Co₇W (No. 225), +2% (001) biaxial strain, out-of-plane dimension fixed
functional: DFT-LDA
calculated bandgap energy: 0.00 eV

SnS (No. 186)
functional: GGA-PBEsol
calculated bandgap energy: 0.65 eV
experiment: SnS (orthorhombic (GeS-type, Pnma)): band gap 1.16 eV (single crystal, 20 K, x-polarised optical absorption)

AgZn5 (Cmmm)
functional: AM05
calculated bandgap energy: 0.00 eV

Cu₈NiCoPt₄ (No. 10)
functional: GGA-PBEsol
calculated bandgap energy: 0.00 eV

Ru6Pt6CuNi3 (Fmm2), on the lattice of Ru6Co6CuNi3
functional: r²SCAN
calculated bandgap energy: 0.00 eV

CuPO3 (P42/mnm)
functional: HLE16
calculated bandgap energy: 2.39 eV

pyrite-type ZnO₂, [110] axis strained by +3%, remaining dimensions unchanged
functional: HSE
calculated bandgap energy: 4.23 eV
experiment: ZnO2 (Pa-3): band gap 4.6 eV (nanostructure, optical absorption)

CsBrF6 (R-3m), +1.5% uniaxial strain along [0001]
functional: DD-PBE0
calculated bandgap energy: 7.71 eV